Computed values

Na2LiSb (P63/mmc) | r2SCAN | magnetization M: 0.00 μ_B/atom
Hg2Zn2(SO4)3 (C2/c) | r2SCAN | volume per atom: 13.7 A^3/atom
Li2Al3O4N (Cmc21) | r2SCAN | attenuation length at a wavelength of 30.4 nm from time-dependent DFT: 28.0 nm | attenuation length at a wavelength of 58.4 nm from time-dependent DFT: 8.1 nm | TDDFT reflectance at 30.4 nm: 0.70 % | TDDFT reflectance at 58.4 nm: 20.8 %
NaLi2SF (P4/mmm) | HSE06+D3 | magnetization M: 0.00 μ_B/atom
LiSi2N3 (Cmc21) | r²SCAN, averaged at 300 K | average hole effective mass: 1.97 mₑ
beryllium fluoride (BeF2) (P6/m) | r²SCAN+rVV10 | volume per atom: 15.2 A^3/atom; vs measured: BeF2 (P6222): volume = 12.43 Å³/atom (diffraction)
Y3Ru4Zn7 (Immm) | r2SCAN | charge-current spin polarization Pj (majority spin positive): 0.0 % | smallest unscreened plasma frequency for any polarisation direction: 2.45 eV | ħω_p (largest principal component): 3.32 eV | resistivity × mean free path (ρλ): 22.1 10⁻¹⁶ Ω m² | resistivity × electron MFP, best axis: 16.8 10⁻¹⁶ Ω m² | ρλ along the worst axis: 32.4 10⁻¹⁶ Ω m²
Na2AuAs (Cmcm), gap: G0W0, wavelength: 589, thickness: 100 | an independent-particle absorption spectrum (r²SCAN, shifted to G0W0's gap) | theoretical blueshift of the optical absorption onset from the electronic band gap: 0.21 eV | refractive index at a wavelength of 589 nm: 2.62 | double refraction for 589 nm light: 2.267
CaW2Al4 (I4/mmm) | r2SCAN | intrinsic resistivity at 300 K: 19.3 μΩ cm
LiSnP (R-3m) | HSE06 with spin-orbit coupling | E_inv (HSE06, negative for inverted bands): 0.15 eV | HSE06 band gap including spin–orbit coupling: 0.00 eV | HSE06 topological band gap: 0.00 eV
Mg2AlB6 (P6/mmm) | r2SCAN | ω_log: 62.0 meV | clean-limit London penetration depth (r2SCAN): 33 nm | intrinsic coherence length ξ0 from r²SCAN: 588 nm | superconducting gap variation over the Fermi surface (r2SCAN): 169 % | r2SCAN product λ⟨ω²⟩ of EPC constant and mean square phonon frequency: 2275 meV²
Li2PdPt (P-6m2) | r²SCAN+rVV10 | volume per atom: 13.5 A^3/atom
B3PS2 (R3m) | r²SCAN+rVV10, averaged at 300 K | average hole effective mass: 0.54 mₑ
GaGeTe (R-3m) | PBEsol | E_form: -0.21 eV per atom
Bi2O2(C4O4) (C2/m) | r²SCAN+rVV10 | total (electronic + ionic) dielectric constant: 14.9
Ca2InN (Cmcm) | r²SCAN+rVV10, from the optical spectrum | plasma frequency of the Drude term: 2.84 eV